{"compound": "ZrGe5N8", "space_group": "R-3m, #166", "method": "PET-OMat-S+D3(BJ) (machine-learned potential)", "shear modulus (Hill average) [GPa]": 140.2, "Young's modulus (Hill average) [GPa]": 341.2, "elastic constant C11 [GPa]": 429.6, "elastic constant C12 [GPa]": 98.64, "elastic constant C13 [GPa]": 94.98, "elastic constant C33 [GPa]": 376.4}
{"compound": "ordered Cd0.2Mg0.8O", "space_group": "I-4m2, #119", "method": "PET-OMat-S (machine-learned potential)", "shear modulus (Hill average) [GPa]": 41.80, "Young's modulus (Hill average) [GPa]": 111.2, "elastic constant C11 [GPa]": 182.7, "elastic constant C12 [GPa]": 47.50, "elastic constant C13 [GPa]": 94.94, "elastic constant C33 [GPa]": 139.4}
{"compound": "Na2CoFeO4", "space_group": "P-3m1, #164", "method": "SevenNet-0 (machine-learned potential)", "shear modulus (Hill average) [GPa]": 37.29, "Young's modulus (Hill average) [GPa]": 98.78, "elastic constant C11 [GPa]": 171.4, "elastic constant C12 [GPa]": 90.14, "elastic constant C13 [GPa]": 38.42, "elastic constant C33 [GPa]": 173.4}
{"compound": "ordered Zr0.25Hf0.75O2", "space_group": "C222, #21", "method": "SevenNet-l3i5+D3(BJ) (machine-learned potential)", "shear modulus (Hill average) [GPa]": 42.05, "Young's modulus (Hill average) [GPa]": 117.3, "Poisson's ratio (Hill average)": 0.395, "longitudinal speed of sound in a polycrystal [km/s]": 5.732, "transverse speed of sound in a polycrystal [km/s]": 2.387, "elastic Debye temperature [K]": 332.4}
{"compound": "InGaAlP3", "space_group": "Imm2, #44", "method": "PET-OMat-S (machine-learned potential)", "shear modulus (Hill average) [GPa]": 40.69, "Young's modulus (Hill average) [GPa]": 102.7, "Poisson's ratio (Hill average)": 0.262, "Vickers hardness (empirical estimate) [GPa]": 6.145, "longitudinal speed of sound in a polycrystal [km/s]": 5.813, "transverse speed of sound in a polycrystal [km/s]": 3.303}
{"compound": "TiAgAl", "space_group": "P3m1, #156", "method": "DFT (PBE)", "remark": "doubtful", "shear modulus (Hill average) [GPa]": 34.00, "Young's modulus (Hill average) [GPa]": 91.59, "elastic constant C11 [GPa]": 150.7, "elastic constant C12 [GPa]": 81.80, "Poisson's ratio (Hill average)": 0.347, "longitudinal speed of sound in a polycrystal [km/s]": 4.931}
{"compound": "CuAgCl2", "space_group": "P4/mmm, #123", "method": "PET-MAD-S 1.6 (machine-learned potential)", "shear modulus (Hill average) [GPa]": 5.42, "Young's modulus (Hill average) [GPa]": 15.72, "elastic constant C11 [GPa]": 59.67, "elastic constant C12 [GPa]": 52.82, "elastic constant C13 [GPa]": 46.43, "elastic constant C33 [GPa]": 68.18}
{"compound": "ScY2AlO6", "space_group": "R3, #146", "method": "SevenNet-l3i5 (machine-learned potential)", "shear modulus (Hill average) [GPa]": 68.55, "Young's modulus (Hill average) [GPa]": 179.4, "elastic constant C11 [GPa]": 284.7, "elastic constant C12 [GPa]": 140.2, "elastic constant C13 [GPa]": 102.4, "elastic constant C33 [GPa]": 190.5}
{"compound": "BaSr2Zr3O9", "space_group": "P4/mmm, #123", "method": "rigid-ion Morse (force field)", "shear modulus (Hill average) [GPa]": 101.4, "Young's modulus (Hill average) [GPa]": 256.4, "elastic constant C11 [GPa]": 391.5, "elastic constant C12 [GPa]": 76.47, "elastic constant C13 [GPa]": 75.50, "elastic constant C33 [GPa]": 392.0}
{"compound": "L12 NbRu3", "space_group": "Pm-3m", "method": "MACE-MPA-0 (machine-learned potential)", "shear modulus (Hill average) [GPa]": 98.32, "Young's modulus (Hill average) [GPa]": 260.5, "elastic constant C11 [GPa]": 343.3, "elastic constant C12 [GPa]": 200.2, "elastic constant C44 [GPa]": 121.7, "Poisson's ratio (Hill average)": 0.325}
{"compound": "cuprous oxide (Cu2O)", "space_group": "Pn-3m, #224", "method": "DFT (PBEsol)", "shear modulus (Hill average) [GPa]": 2.51, "Young's modulus (Hill average) [GPa]": 7.49, "elastic constant C11 [GPa]": 147.6, "elastic constant C12 [GPa]": 130.2, "elastic constant C44 [GPa]": 0.71, "observed": "shear modulus = 10.35 GPa (cuprite), Young's modulus = 30.12 GPa (cuprite, 293 K), C11 = 116.5 GPa (pulse-echo), C12 = 105 GPa, C44 = 13.6 GPa (cuprite, 293 K)"}
{"compound": "TaVC2", "space_group": "P4/mmm, #123", "method": "MACE-MPA-0 (machine-learned potential)", "shear modulus (Hill average) [GPa]": 191.3, "Young's modulus (Hill average) [GPa]": 481.5, "elastic constant C11 [GPa]": 585.9, "elastic constant C12 [GPa]": 271.3, "elastic constant C13 [GPa]": 146.0, "elastic constant C33 [GPa]": 691.0}
{"compound": "Cs2YTa2O8", "space_group": "P4/mmm, #123", "method": "SevenNet-0 (machine-learned potential)", "shear modulus (Hill average) [GPa]": 19.89, "Young's modulus (Hill average) [GPa]": 53.30, "elastic constant C11 [GPa]": 176.8, "elastic constant C12 [GPa]": 8.90, "elastic constant C13 [GPa]": 27.14, "elastic constant C33 [GPa]": 63.67}
{"compound": "CsTlTiCl6", "space_group": "P3m1, #156", "method": "PET-MAD-S 1.6 (machine-learned potential)", "shear modulus (Hill average) [GPa]": 6.36, "Young's modulus (Hill average) [GPa]": 16.12, "elastic constant C11 [GPa]": 30.79, "elastic constant C12 [GPa]": 11.44, "elastic constant C13 [GPa]": 3.47, "elastic constant C33 [GPa]": 15.21}
{"compound": "Ag2ScAlO4", "space_group": "P-6m2, #187", "method": "MACE-MPA-0+D3(BJ) (machine-learned potential)", "shear modulus (Hill average) [GPa]": 55.55, "Young's modulus (Hill average) [GPa]": 147.8, "elastic constant C11 [GPa]": 231.8, "elastic constant C12 [GPa]": 84.37, "elastic constant C13 [GPa]": 78.39, "elastic constant C33 [GPa]": 394.3}
{"compound": "Ti2Co3Ag", "space_group": "R-3m", "method": "MACE-MPA-0 (machine-learned potential)", "shear modulus (Hill average) [GPa]": 51.54, "Young's modulus (Hill average) [GPa]": 139.1, "elastic constant C11 [GPa]": 277.0, "elastic constant C12 [GPa]": 157.4, "elastic constant C13 [GPa]": 98.17, "elastic constant C33 [GPa]": 180.3}
{"compound": "rock-salt MgS", "space_group": "Fm-3m", "method": "DFT (PBEsol)", "shear modulus (Hill average) [GPa]": 55.29, "Young's modulus (Hill average) [GPa]": 134.5, "elastic constant C11 [GPa]": 154.9, "elastic constant C12 [GPa]": 41.02, "elastic constant C44 [GPa]": 54.22}
{"compound": "Ag3CuCl2Br2", "space_group": "R-3m, #166", "method": "DFT-LDA", "shear modulus (Hill average) [GPa]": 8.81, "Young's modulus (Hill average) [GPa]": 25.44, "elastic constant C11 [GPa]": 85.76, "elastic constant C12 [GPa]": 62.67, "elastic constant C13 [GPa]": 75.50}
{"compound": "NaBeAs", "space_group": "F-43m, #216", "method": "AM05", "remark": "doubtful", "shear modulus (Hill average) [GPa]": 50.00, "Young's modulus (Hill average) [GPa]": 120.3, "Poisson's ratio (Hill average)": 0.204, "longitudinal speed of sound in a polycrystal [km/s]": 6.051, "transverse speed of sound in a polycrystal [km/s]": 3.692, "elastic Debye temperature [K]": 480.4}
{"compound": "BaGa5", "space_group": "P6/mmm, #191", "method": "MACE-MPA-0 (machine-learned potential)", "shear modulus (Hill average) [GPa]": 5.72, "Young's modulus (Hill average) [GPa]": 16.39, "elastic constant C11 [GPa]": 69.09, "elastic constant C12 [GPa]": 46.68, "elastic constant C13 [GPa]": 20.15, "elastic constant C33 [GPa]": 58.76}
{"compound": "HfTa2TiSi4", "space_group": "R3m, #160", "method": "MACE-MPA-0 (machine-learned potential)", "shear modulus (Hill average) [GPa]": 69.66, "Young's modulus (Hill average) [GPa]": 175.3, "elastic constant C11 [GPa]": 207.0, "elastic constant C12 [GPa]": 50.83, "elastic constant C13 [GPa]": 99.15, "elastic constant C33 [GPa]": 176.8}
{"compound": "Sn4Ge3Si5", "space_group": "Cm, #8", "method": "PET-OMAD-S (machine-learned potential)", "shear modulus (Hill average) [GPa]": 24.99, "Young's modulus (Hill average) [GPa]": 64.66, "Poisson's ratio (Hill average)": 0.294, "Vickers hardness (empirical estimate) [GPa]": 3.773, "longitudinal speed of sound in a polycrystal [km/s]": 4.508, "transverse speed of sound in a polycrystal [km/s]": 2.435}
{"compound": "Sb4PO4Cl", "space_group": "C2/m", "method": "SevenNet-l3i5 (machine-learned potential)", "shear modulus (Hill average) [GPa]": 25.11, "Young's modulus (Hill average) [GPa]": 62.93}
{"compound": "rock-salt SnTe", "space_group": "Fm-3m", "method": "AM05", "shear modulus (Hill average) [GPa]": 29.90, "Young's modulus (Hill average) [GPa]": 73.54, "elastic constant C11 [GPa]": 131.9, "elastic constant C12 [GPa]": 2.09, "elastic constant C44 [GPa]": 16.73, "Poisson's ratio (Hill average)": 0.230, "observed": "shear modulus = 20.8 GPa (isotropic average of measured elastic constants), Young's modulus = 51.2 GPa (ultrasonic pulse echo), C11 = 112.5 GPa (298 K), C12 = 2.1 GPa (298 K), C44 = 11.72 GPa (298 K), Poisson's ratio = 0.267 (isotropic average of measured elastic constants)"}